CrKP2Se3S4 (C2); r2SCAN+rVV10; theoretical band gap 1.9 eV
Mg2Pt3As (R-3m); r²SCAN; theoretical band gap 0.0 eV
YAlTeO6 (P-31c); GW (G0W0 from r2SCAN); theoretical band gap 6.6 eV
GaIn2Pd4Ca (R-3m); r²SCAN; ⟨V_Bader⟩(Ca) 12.8 Å^3; ⟨V_Bader⟩(Pd) 20.3 Å^3; ⟨V_Bader⟩(In) 18.6 Å^3; ⟨V_Bader⟩(Ga) 12.9 Å^3
TiKCsSeS2 (C2/m); r2SCAN+rVV10; selenium electric field gradient (Vzz) 4.37 ×10²¹ V/m²; quadrupole asymmetry parameter for selenium 0.62
InMoZr2 (P4/mmm); r²SCAN; bulk modulus 123 GPa
PtPd6Ti (P4/mmm); r²SCAN; spectral width of the hyperbolic regime 0.00 eV; ⟨ε2^inter⟩ (800–2500 nm) 54
LaMgGe (P4/nmm); r²SCAN; optical absorption per unit volume of a small spherical particle in water between 400 and 700 nm 9.8 μm²/μm³; optical absorption per unit volume of a small spherical particle in water between 700 and 1350 nm 3.3 μm²/μm³
AlAg11Ca (C2/m); r²SCAN; imaginary part of the interband dielectric function at 0.5 eV 110; imaginary part of the interband dielectric function at 0.75 eV 64; imaginary part of the interband dielectric function at 1 eV 42; imaginary part of the interband dielectric function at 1.25 eV 24; imaginary part of the interband dielectric function at 1.5 eV 17; imaginary part of the interband dielectric function at 2 eV 7.5
C15H13Br4NO4 (P-1); r2SCAN+rVV10; mean atomic volume 12 Å³ per atom
C24H48N2O2 (P-1); r2SCAN+rVV10; B/G ratio 1.54; longitudinal sound velocity 4.36 km s⁻¹; transverse wave speed cT 2.57 km s⁻¹; mean sound speed 2.85 km s⁻¹; Debye temperature TD 438 K; κph,min 1.4 W/(m·K)
C13H9N5O2 (P-1); HSE; theoretical band gap 2.9 eV
SrBa2GeO (P4/mmm); HSE; theoretical band gap 0.0 eV
Y4PS2 (C2/m); r²SCAN; phosphorus electric field gradient (Vzz) -2.08 ×10²¹ V/m²; quadrupole asymmetry parameter for phosphorus 0.69; sulfur electric field gradient (Vzz) -1.06 ×10²¹ V/m²; quadrupole asymmetry parameter for sulfur 0.09; magnitude of the S quadrupole coupling constant 1.78 MHz; position of the highest-frequency peak in the sulfur NQR spectrum 0.891 MHz
AuTi4C2S (P-6m2); r²SCAN; titanium 3d density of states at the Fermi energy per eV per titanium atom 0.90; gold 5d density of states at the Fermi energy per eV per gold atom 0.12; carbon 2p density of states at the Fermi energy per eV per carbon atom 0.083; sulfur 3p density of states at the Fermi energy per eV per sulfur atom 0.043
Sc6NiBi2 (P-62m); r²SCAN; nickel electric field gradient (Vzz) 4.76 ×10²¹ V/m²; quadrupole asymmetry parameter for nickel 0.00; magnitude of the Ni quadrupole coupling constant 18.7 MHz; position of the highest-frequency peak in the nickel NQR spectrum 9.33 MHz; bismuth electric field gradient (Vzz) -2.98 ×10²¹ V/m²; quadrupole asymmetry parameter for bismuth 0.00
In2CuLiSe4 (I-4); HSE; theoretical lowest direct bandgap 1.56 eV; theoretical energy gap including spin-orbit interaction 1.51 eV [experiment: In2CuLiSe4 (alloy, I-42d): band gap 1.5 eV]
AuCoRb2O4 (Amm2); r2SCAN+U; highest spin moment in any atom-centred sphere 1.70 Bohr magnetons
Zr2AgS4 (Fd-3m); r²SCAN; bulk modulus 82 GPa
AuLa2Ge3 (C2/m); r²SCAN; bulk modulus 81 GPa
Pd4BiSe (Imma); r²SCAN; real part ε1 of the complex permittivity for 633 nm light -3.6; absorptive part ε2 of the complex permittivity for 633 nm light 19
Pt3RhCa2Si4 (P-4m2); r²SCAN; calcium 3d density of states at the Fermi energy per eV per calcium atom 0.30; rhodium 4d density of states at the Fermi energy per eV per rhodium atom 0.35; platinum 5d density of states at the Fermi energy per eV per platinum atom 0.18; silicon 3p density of states at the Fermi energy per eV per silicon atom 0.31
IrPdAl2 (P4/mmm); r²SCAN; spectral width of the hyperbolic regime 0.00 eV; ⟨ε2^inter⟩ (800–2500 nm) 18
Bi4PtPd (P21/c); r2SCAN+rVV10; N(EF) 0.32 per eV per atom
C3H5AgOS2 (P21/c); r2SCAN + SOC; spin-orbit-induced spin splitting in the valence band 0.00 meV; valence-band spin-splitting constant 0.00 eV Å; conduction-band spin splitting Δc 0.00 meV; spin-splitting strength α in the conduction band 0.00 eV Å
InMg5Sr6 (Cmmm); r²SCAN; indium electric field gradient (Vzz) -2.13 ×10²¹ V/m²; quadrupole asymmetry parameter for indium 0.34; magnitude of the In quadrupole coupling constant 39.7 MHz; position of the highest-frequency peak in the indium NQR spectrum 6.55 MHz
K4PoO4 (P-1); r²SCAN; mean atomic volume 21 Å³ per atom
Zn5Mg12Ca (Immm); r²SCAN; imaginary part of the interband dielectric function at 0.5 eV 130; imaginary part of the interband dielectric function at 0.75 eV 81; imaginary part of the interband dielectric function at 1 eV 62; imaginary part of the interband dielectric function at 1.25 eV 46; imaginary part of the interband dielectric function at 1.5 eV 30; imaginary part of the interband dielectric function at 2 eV 16
Zn2Au6Mg (P-3m1); r²SCAN (remark: elastically unstable); second-order elastic constant C11 172 GPa; second-order elastic constant C12 115 GPa; second-order elastic constant C13 102 GPa; second-order elastic constant C33 178 GPa; second-order elastic constant C44 13.1 GPa; second-order elastic constant C14 -23.7 GPa
IrRh3Zr4 (I4/mmm); r²SCAN; imaginary part of the interband dielectric function at 3 eV 12; imaginary part of the interband dielectric function at 5 eV 12
Sn2GaKF8 (P-1); r2SCAN + SOC; spin-orbit-induced spin splitting in the valence band 0.00 meV; valence-band spin-splitting constant 0.00 eV Å; conduction-band spin splitting Δc 0.00 meV; spin-splitting strength α in the conduction band 0.00 eV Å
IrRh3Ca2P4 (P-4m2); r²SCAN; Rh 4d PDOS per atom integrated over occupied states 8.3; band center ε_4d − EF of occupied Rh states -3.55 eV; Ir 5d PDOS per atom integrated over occupied states 8.0; band center ε_5d − EF of occupied Ir states -3.69 eV; P 3p PDOS per atom integrated over occupied states 3.7; band center ε_3p − EF of occupied P states -4.82 eV